First-principles data

mTASK predicts that a 2D slab of Mg2Al2Se5 (magnesium aluminum selenide) (#164) (1-layer slab) has a calculated smallest direct gap of 3.580 eV. HISS predicts that In2S3 (indium sulfide) (#44) has a calculated smallest direct gap of 2.438 eV. In the lab, In2S3 (β, I41/amd) shows a smallest direct gap of 2.03 eV (300 K, optical). HISS predicts that the (11-20) surface plane of Rb4KH5 (rubidium potassium hydride) (#166) (film thickness 6.2 Å) has a calculated smallest direct gap of 3.460 eV. AM05 predicts that the (0 1 0) surface plane of MgHgS2 (magnesium mercury sulfide) (#33) (film thickness 12.2 Å) has a calculated smallest direct gap of 2.033 eV. LDA gives a 2D slab of SiP (#160) (N = 4 layers) a calculated smallest direct gap of 1.718 eV. Experiment gives bulk SiP (Cmc21) a band gap of 1.71 eV. GGA-PBEsol gives Cd4HgS3Se2 (Imm2) a calculated smallest direct gap of 0.345 eV. HISS predicts that CsAuSe3 (cesium gold selenide) (#15) has a calculated smallest direct gap of 2.673 eV. HSE predicts that LiRhSe2 (lithium rhodium selenide) (#164) has a calculated smallest direct gap of 1.574 eV. GGA-PBEsol gives KZrF5 (potassium zirconium fluoride) (#71) a calculated smallest direct gap of 6.141 eV. HSE gives the (0 0 1) surface plane of TiRuO3 (titanium ruthenium oxide) (#11) (film thickness 13.4 Å) a calculated smallest direct gap of 2.297 eV. HSE06@PBE gives the Cd2SeTe (1 0 0) surface (#31) (film thickness 6.7 Å) a calculated smallest direct gap of 2.170 eV. HSEsol gives the Ruddlesden-Popper Sr2TiO4 (0 0 1) surface (#139) (film thickness 12.5 Å) a calculated smallest direct gap of 3.603 eV.